First-principles data

r2SCAN+rVV10+SOC run on rosiaite (PbSb₂O₆), (10-10)-plane biaxial strain: +1.6% finished: calculated bandgap = 2.46 eV [observed: PbSb2O6 (P-31m): optical gap 3.54 eV (taking the edge as indirect, at an unstated temperature, by diffuse reflectance, on a powder)]
PBEsol run on C15 ZrV₂ (Fd-3m), (001)-plane biaxial strain: -2.4% finished: lowest ω_opt(Γ) (< 0 if imaginary) = 100.5 cm⁻¹
PBEsol+U run on CoCrS₂Br₂, 2D form (remark: doubtful) finished: electron work function = 5.93 eV
PBEsol run on Sc₂AlInN₄ (P2/m) finished: a-axis length = 5.352 angstrom, b = 3.157 angstrom, cell parameter along the c axis = 5.469 angstrom, calculated density = 5.489 g/cm³, mean NN distance = 2.178 angstrom